| crystal | space group | case | theory | remark | result | experiment |
|---|---|---|---|---|---|---|
| V3W3N4 | P4mm | neutral N vacancy (site 3 of 4), 40-atom cell, from the pure elements | DFT-PBEsol | - | defect formation energy 0.59 eV | - |
| VO(100) slab | No. 129 | 7.0 Å film | DFT (LDA) | doubtful: it includes the strain energy of another functional's geometry | γ_surf 1.54 J m⁻² | - |
| Hf4Ti2Al3C3 | C2/c | Ge substituting for C (site 2 of 2), 1 in 6 | PET-OMAD-S (machine-learned potential) | - | substitutional energy 2.99 eV | - |
| Mg5NiO6 | C2/m | neutral O vacancy (site 2 of 2), 36-atom cell, from the pure elements | DFT (r2SCAN) | - | defect formation energy 6.58 eV | - |
| Cd5Pb3S2Se2Te4 | No. 69 | - | DFT-PBEsol | doubtful: the cell and its end members may not have kept one structure | Pb4SSeTe2–Cd4SSeTe2 mixing energy (Pmmm endmembers as reference) 37.19 meV atom⁻¹ | - |
| PdCuGaO4 | No. 74 | neutral antisite gallium on the copper sublattice, 28-atom cell, from the pure elements | vdW-DF | doubtful: it includes the strain energy of another functional's geometry | defect formation energy -1.57 eV | - |
| AsSeCl | No. 156 | two-dimensional crystal, 1 layer | HSE06+D3(BJ) | - | computed smallest direct gap 2.722 eV; hole effective mass (harmonic mean over directions) 0.718 mₑ | - |
| Al2MnWO8 | Cmmm | Ga substituting for Al, 1 in 4 | TASK | - | M_tot per cell 6.002 Bohr magnetons; largest atomic spin magnetic moment 3.056 Bohr magnetons | - |
| Sr3Ag2Zn2P4 | No. 164 | tellurium atom occupying a phosphorus lattice site (3-fold site), 1 in 12 | vdW-DF2 | doubtful: it includes the strain energy of another functional's geometry | substitutional energy 0.46 eV | - |
| TiNiSi2 | - | thin (100)-oriented layer, about 11 Å thick (on the ordered crystal's own axes), with Hf for the outermost Ti | DFT (r2SCAN) | - | computed energy gap 0.00 eV | - |
| ZrMo3S7Te | P3m1 | neutral S vacancy (site 6 of 7), 36-atom cell, from the pure elements | HSE06+D3(BJ) | doubtful: it includes the strain energy of another functional's geometry | defect formation energy 4.12 eV | - |
| Y2RuNi | No. 225 | - | SevenNet-0 (machine-learned potential) | - | formation energy -0.37 eV atom⁻¹ | - |
| PdPtSb2(10-10) slab | No. 164 | 3.6 Å film | DFT-PBEsol | - | γ_surf 0.77 J m⁻² | - |
| Y3Zn2Ga4 | C2/m | - | DFT (r2SCAN) | - | DOS within ~0.4 eV of EF 0.450 states/eV per atom | - |
| Mg2CeSi2 | No. 123 | - | DFT-PBEsol | - | elastic modulus C33 168.0 GPa; elastic modulus C44 50.09 GPa; largest atomic spin magnetic moment 0.460 Bohr magnetons; Voigt-Reuss-Hill Poisson ratio ν_VRH 0.194; polycrystalline longitudinal sound velocity 5.969 km/s; polycrystalline transverse sound velocity 3.679 km/s | - |
| NaBeP(100) slab | No. 129 | 5.6 Å film | hybrid DFT (HSE06) | - | computed energy gap 1.43 eV | - |
| VFePtPd(100) slab | No. 119 | 3.8 Å film | DFT (r2SCAN) | - | DOS within ~0.2 eV of EF 0.809 states/eV per atom; spin polarization near the Fermi level -4.44 %; largest atomic spin magnetic moment 3.326 Bohr magnetons | - |
| CaPb2Te3(010) slab | No. 71 | 16.0 Å film | SevenNet-0 (machine-learned potential) | - | γ_surf 0.18 J m⁻² | - |
| Ti3Ru(110) slab | No. 225 | 6.6 Å film | DFT-PBEsol | - | DOS within ~0.2 eV of EF 1.539 states/eV per atom; spin polarization near the Fermi level 1.44 %; largest atomic spin magnetic moment 0.751 Bohr magnetons | - |
| FeCo2Pt | No. 123 | neutral antisite cobalt on the iron sublattice, 32-atom cell | DFT (r2SCAN) | - | average displacement of first-nearest-neighbor atoms away from the defect site -0.020 Å; largest displacement of a host atom 0.043 Å | - |
| LaCuIn | P31m | Mg substituting for In, 1 in 9 | DFT (r2SCAN) | - | substitutional energy 0.79 eV | - |
| MgZnSSe | P63mc | - | N12-SX | - | computed energy gap 3.19 eV | - |
| famatinite Cu3SbS4 | I-42m | - | MS1 | - | DOS within ~0.4 eV of EF 0.233 states/eV per atom | - |
| ZrNi2Si(10-10) slab | No. 194 | 3.4 Å film | DFT-PBEsol | - | vacuum work function 3.67 eV | - |
| IrNi2CuAl4 | Pmm2 | Au substituting for Ni (site 2 of 4), 12.5% Au | DFT (r2SCAN) | - | DOS within ~0.4 eV of EF 0.303 states/eV per atom | - |
| Sr2ZrSnO6 | P21/c | (010) surface, 11.5 Å film | r2SCAN+D3(BJ)-ATM | - | valence band maximum below the vacuum level 6.18 eV | - |
| V4Ni2P3 | No. 38 | - | MS0 | doubtful: it includes the strain energy of another functional's geometry | formation energy -0.74 eV atom⁻¹ | - |
| NiPt | - | thin (001)-oriented layer, about 8 Å thick, with Fe for the outermost Ni | DFT-PBEsol | - | computed energy gap 0.00 eV | - |
| BiSbSe2Te | P21/m | - | LAK | - | computed smallest direct gap 0.872 eV | BiSbSe2Te (tetradymite solid solution, R-3m): band gap 0.3 eV (77 K, scanning tunneling spectroscopy) |
| Zr8Cu(100) slab | No. 139 | 9.5 Å film | DFT-PBEsol | - | DOS within ~0.2 eV of EF 1.282 states/eV per atom | - |
| SrS3 | - | thin (100)-oriented layer, about 13 Å thick, with O for the outermost S | BEEF-vdW | doubtful: the cells may differ in a second way, such as a distortion that only some of them made, so their differences needn't come from the stated change | valence band maximum below the vacuum level 4.85 eV | - |
| AgNCO | No. 11 | indium atom occupying a silver lattice site, 1 in 8 | rVV10 | - | substitutional energy -0.58 eV | - |